rutile iron(II) fluoride, +2% biaxial strain in the (001) plane, other dimensions held / WC / max. atomic spin moment m$_s$ 3.778 Bohr magnetons [experimental value: unstrained FeF2 (P42/mnm): ordered moment = 4 μB (for Fe, 23 K)]
Co$_2$RhO$_4$ [Cm] / PBE+U / max. atomic spin moment m$_s$ 2.580 Bohr magnetons
LiLa$_2$RuO$_6$ [P2$_1$/c], +1.5% biaxial strain in the (100) plane, other dimensions held / GGA-PBE (remark: not the ground state) / max. atomic spin moment m$_s$ 1.918 Bohr magnetons / strain energy E$_s$ 3.393 meV atom⁻¹ / ⟨σ$_∥$⟩ (tension positive) 3.202 GPa [experimental value: unstrained LiLa2RuO6 (P21/c): ordered moment = 2.2 μB (for Ru, give or take 0.2, by neutron diffraction)]
CdMnTe$_2$ [I-42d] / HSE06 (remark: not the ground state) / max. atomic spin moment m$_s$ 4.510 Bohr magnetons
AgBiMn$_2$O$_6$ [Cmmm] / r²SCAN / max. atomic spin moment m$_s$ 3.210 Bohr magnetons
KBa$_4$V$_3$O$_{12}$ [Im-3m] / PBE+U / max. atomic spin moment m$_s$ 0.000 Bohr magnetons
HfZr$_2$VO$_8$ [Amm2] / r²SCAN / max. atomic spin moment m$_s$ 1.030 Bohr magnetons
NiMn [P4/mmm], +0.75% uniaxial strain along [001] / r²SCAN / max. atomic spin moment m$_s$ 3.308 Bohr magnetons
Tl$_3$BiV$_2$O$_8$ [P-3m1] / PBE+U / max. atomic spin moment m$_s$ 0.000 Bohr magnetons
Mn$_2$SeTe [R3m], spins ferromagnetic / LDA / max. atomic spin moment m$_s$ 4.487 Bohr magnetons
MnTi2O5 [Cmcm] / r²SCAN / max. atomic spin moment m$_s$ 4.460 Bohr magnetons
Cs2FeGaS4 [C2] / r²SCAN / max. atomic spin moment m$_s$ 3.626 Bohr magnetons
rhombohedral bismuth ferrite, at 7.5 GPa / GGA-PBEsol / max. atomic spin moment m$_s$ 3.279 Bohr magnetons [experimental value: BiFeO3 (rhombohedrally distorted perovskite, R3c) at ambient pressure: ordered moment = 4.11 μB (single crystal, for Fe)]
CrBr3, sheet / GGA-PBE / max. atomic spin moment m$_s$ 2.738 Bohr magnetons
LuFe$_2$Ga [Pnma] / GGA-PBE / max. atomic spin moment m$_s$ 2.250 Bohr magnetons
manganese(III) chloride [R3] / LDA / max. atomic spin moment m$_s$ 4.052 Bohr magnetons